Calculated properties

[HSE06] ordered HfZr0.25Ti0.75O in #8, +1.6% isotropic strain within the (010) plane: average DOS within approximately ±0.4 eV of the Fermi level = 0.237 states/eV per atom
[PBEsol] Pt4CoNi in P4/nmm, +1.5% shear strain between [110] and [001]: average DOS within approximately ±0.4 eV of the Fermi level = 1.219 states/eV per atom, DOS spin polarization near E_F = -35.36 %, largest single-site spin moment (m_max) = 2.011 μB, strain energy per atom = 1.261 meV per atom, stress in shear = 1.966 GPa
[LAK] Ru3Pd3Al5Sn in #35: average DOS within approximately ±0.4 eV of the Fermi level = 0.210 states/eV per atom
[r²SCAN+D3(BJ)] ordered Hf0.75Ti0.25Se2 in #166, at 6 GPa: average DOS within approximately ±0.4 eV of the Fermi level = 0.134 states/eV per atom
[WC] Y4RuNi3 in #139, I4/mmm configuration, 42% heteroatomic pairs: average DOS within approximately ±0.4 eV of the Fermi level = 0.639 states/eV per atom
[r2SCAN] FeNi9Zn2 in P4/mmm, -2% biaxial strain in the (001) plane: average DOS within approximately ±0.4 eV of the Fermi level = 0.728 states/eV per atom, DOS spin polarization near E_F = -49.78 %, largest single-site spin moment (m_max) = 3.064 μB
[r2SCAN] MgCu5S5Se in #156, ε_biax = +1.5% in the (0001) plane, all other strains zero: average DOS within approximately ±0.4 eV of the Fermi level = 0.697 states/eV per atom, strain energy per atom = 4.361 meV per atom, mean in-plane stress (negative in compression) = 2.623 GPa
[r2SCAN] TaMo3Ru10Co2 in I4/mmm: average DOS within approximately ±0.4 eV of the Fermi level = 0.957 states/eV per atom
[optB88-vdW] Ba2CoB2O6 in R-3m (remark: doubtful: the average over energy may be far from the value at the Fermi level itself, and can even change the other way): average DOS within approximately ±0.4 eV of the Fermi level = 0.339 states/eV per atom
[rev-vdW-DF2] Pt3PdSe8 in #166, +3.6% shear deformation between [11-20] and [0001]: average DOS within approximately ±0.4 eV of the Fermi level = 0.215 states/eV per atom, strain energy per atom = 0.434 meV per atom, stress in shear = 0.170 GPa
[r2SCAN] bilayer nickelate La3Ni2O6, ε_biax = +2.4% in the (001) plane, all other strains zero: average DOS within approximately ±0.4 eV of the Fermi level = 0.249 states/eV per atom, strain energy per atom = 17.87 meV per atom, mean in-plane stress (negative in compression) = 8.594 GPa
[PBEsol] Sc3RhGaAl2SnGe in Imm2: average DOS within approximately ±0.4 eV of the Fermi level = 0.359 states/eV per atom, E − E(Pm ordering) = 6.451 meV per atom
[r²SCAN+rVV10] Cu5Al6 in #71: average DOS within approximately ±0.4 eV of the Fermi level = 0.238 states/eV per atom
[PBEsol] Nb2V2PdIn in #35: average DOS within approximately ±0.4 eV of the Fermi level = 0.828 states/eV per atom
[HISS] Ga3PAs2 in #15: average DOS within approximately ±0.4 eV of the Fermi level = 0.389 states/eV per atom
[r2SCAN] Sn8GePb7 in #81: average DOS within approximately ±0.4 eV of the Fermi level = 0.169 states/eV per atom
[LDA] NbSn3Se7Te in #156: average DOS within approximately ±0.4 eV of the Fermi level = 0.592 states/eV per atom
[SCAN] C14 Mo2Co3Si, in the Mn2Co3Si lattice: average DOS within approximately ±0.4 eV of the Fermi level = 1.159 states/eV per atom
[HISS] MnAlGe in #59, magnetic moments in a 90° spiral: average DOS within approximately ±0.4 eV of the Fermi level = 0.310 states/eV per atom, largest single-site spin moment (m_max) = 3.541 μB; vs expt.: MnAlGe (P4/nmm): ordered moment = 1.4 μB (powder, for Mn, neutron diffraction)
[v2-sregTM] InBi2Te4 in #166, R-3m configuration, 40% heteroatomic pairs: average DOS within approximately ±0.4 eV of the Fermi level = 0.325 states/eV per atom
[PBEsol] RhCo2Ir9 in P4/mmm, on the lattice of RhCo2Ni9: average DOS within approximately ±0.4 eV of the Fermi level = 0.858 states/eV per atom
[vdW-DF2] Fe5CoRh2 in #131: average DOS within approximately ±0.4 eV of the Fermi level = 0.968 states/eV per atom, DOS spin polarization near E_F = -37.73 %, largest single-site spin moment (m_max) = 2.778 μB
[r²SCAN+D3(BJ)] WTaSSe3 in #12: average DOS within approximately ±0.4 eV of the Fermi level = 0.462 states/eV per atom
[HSE12] tetragonal U3Si: average DOS within approximately ±0.4 eV of the Fermi level = 0.850 states/eV per atom
[PBEsol] Ba2CoOsO6 in #123, P4/mmm configuration, 33% heteroatomic pairs: average DOS within approximately ±0.4 eV of the Fermi level = 0.605 states/eV per atom, DOS spin polarization near E_F = -35.04 %, largest single-site spin moment (m_max) = 2.258 μB, E − E(Fm-3m ordering) = 35.03 meV per atom
[SOGGA] BaHg2 in Imma: average DOS within approximately ±0.4 eV of the Fermi level = 0.670 states/eV per atom
[PBEsol] Mg4Zr4Pd7Pt in #8: average DOS within approximately ±0.4 eV of the Fermi level = 0.613 states/eV per atom
[AM05] AgAuCu3In in P3m1: average DOS within approximately ±0.4 eV of the Fermi level = 0.292 states/eV per atom
[PBEsol] WTa2Al8 in #12: average DOS within approximately ±0.4 eV of the Fermi level = 0.400 states/eV per atom
[r²SCAN+D3(BJ)] WNbSSe3 in #12: average DOS within approximately ±0.4 eV of the Fermi level = 0.528 states/eV per atom
[r2SCAN] Y6PbGe3Si4 in #1, -1.5% isotropic strain within the (001) plane: average DOS within approximately ±0.4 eV of the Fermi level = 0.393 states/eV per atom, strain energy per atom = 5.699 meV per atom, mean in-plane stress (negative in compression) = -2.746 GPa
[AM05] Sc3Ti5N8 in #166: average DOS within approximately ±0.4 eV of the Fermi level = 0.354 states/eV per atom